Calculated properties

Task: estimate the r²SCAN result for MgSc3Pt2 [P4/mmm].
Answer: density of states within about 0.2 eV of the Fermi energy 0.605 states/eV per atom, G_VRH 46.79 GPa, aggregate Young's modulus Y (VRH) 120.0 GPa, stiffness matrix element C11 168.1 GPa, stiffness matrix element C12 89.67 GPa and stiffness matrix element C13 61.91 GPa

Task: estimate the mBEEF result for C26H8Br2F14N2O4 [P-1] (pressure: 0.5 GPa) (remark: doubtful).
Answer: hole effective mass m_h* harmonically averaged over directions 5.147 m0

Task: estimate the vdW-DF2 result for HgAu2SiSe4 [I-42m].
Answer: formation energy from the elements -0.08 eV atom⁻¹

Q: What does GGA-PBEsol give for SrPtSi3 [I4mm]?
A: The bulk modulus B_0 is 108 GPa.

Task: estimate the GGA-PBEsol result for Fe3Ge [Fm-3m].
Answer: unit cell dimension a 5.634 Å, calculated density 8.919 g/cm3, mean nearest-neighbour (NN) spacing 2.440 Å, shortest Ge nearest-neighbour distance 2.440 Å and maximum first-shell Ge–neighbour separation r_max 2.440 Å
When Fe3Ge (Fm-3m) is measured, a = 5.77 Å (nanostructure, HAADF-STEM).

Task: estimate the PET-OMat-S (machine-learned potential) result for AuPd4 [Immm].
Answer: lowest zone-center optical phonon frequency (negative if imaginary) 61.29 1/cm

Q: What does GGA-PBEsol give for In3Au2Ni6Pd [P3m1]?
A: The unit cell dimension a is 4.249 Å, the c-axis length is 10.96 Å, the calculated density is 11.59 g/cm3 and the mean nearest-neighbour (NN) spacing is 2.515 Å.

Q: What does LMBJ give for zinc silicon phosphide [Aem2]?
A: The theoretical direct gap E_g,dir is 0.789 eV.
Measurements on ZnSiP2 (I-42d) find a smallest direct gap of 2.96 eV (298 K).